[PBEsol] PdTe (No. 216): transverse speed of sound in a polycrystal = 0.577 km/s, elastic Debye temperature = 66.06 K [lab value: PdTe (NiAs-type hexagonal, P63/mmc): Debye temperature = 213 K (single crystal, calorimetric, low-temperature specific heat)]
[PBEsol] alpha-Co (No. 194): transverse speed of sound in a polycrystal = 3.557 km/s, elastic Debye temperature = 542.8 K [lab value: transverse speed of sound = 3037 m/s (hcp, polycrystal), Debye temperature = 443 K (calorimetric)]
[PET-MAD-S 1.6+D3(BJ) (machine-learned potential)] Cs2Ag2ZrSe4 (C2): transverse speed of sound in a polycrystal = 1.473 km/s, elastic Debye temperature = 155.5 K
[r2SCAN] FeNi₃ (No. 139), constrained to the Ni₃Al lattice: transverse speed of sound in a polycrystal = 3.202 km/s, elastic Debye temperature = 478.8 K [lab value: unstrained FeNi3 (phase not stated): Debye temperature = 400 K (calorimetric, approximate value, specific heat)]
[r2SCAN] Ga7As4Sb3 (R3): transverse speed of sound in a polycrystal = 2.756 km/s, elastic Debye temperature = 310.0 K
[PBEsol] AsMnSr (No. 129), at 4.5 GPa: transverse speed of sound in a polycrystal = 2.248 km/s, elastic Debye temperature = 272.6 K
[MACE-MPA-0 (machine-learned potential)] N₂NbO₄Sr₂Ta (No. 100): transverse speed of sound in a polycrystal = 3.557 km/s, elastic Debye temperature = 492.2 K
[PBEsol] Hg₂Mg₂S₃Se (No. 35): transverse speed of sound in a polycrystal = 1.734 km/s, elastic Debye temperature = 199.7 K
[PBEsol] FeSc₂Ta (No. 44): transverse speed of sound in a polycrystal = 2.864 km/s, elastic Debye temperature = 364.4 K
[PET-MAD-S 1.6+D3(BJ) (machine-learned potential)] CsF₆LiZr (No. 163): transverse speed of sound in a polycrystal = 1.804 km/s, elastic Debye temperature = 228.7 K
[r2SCAN] MnS (No. 119): transverse speed of sound in a polycrystal = 2.368 km/s, elastic Debye temperature = 286.2 K [lab value: MnS (Fm-3m): Debye temperature = 318 K (diffraction, neutral-atom scattering factors, X-ray Debye-Waller factors)]
[r2SCAN] CrFe₅Ga₂ (No. 139) (remark: doubtful: it relaxed to a cell whose proportions differ from the given one's by over 8%): transverse speed of sound in a polycrystal = 2.718 km/s, elastic Debye temperature = 392.7 K